- C₇H₆ClN₃O₄S₂ (P1), +0.5% (001) biaxial strain: r2SCAN+D3(BJ) volume 11.3 Å³ per atom [expt.: unstrained C7H6ClN3O4S2 (P1): volume 11.34 Å³/atom (130 K, diffraction)]
- TiPt₃S₈ (C2/m): rVV10 density 6.274 g/cm³, mean distance to the nearest neighbour 2.437 Å, lattice constant a 12.49 Å, lattice constant b 3.576 Å, lattice constant c 12.21 Å, β of the conventional cell 120.3 °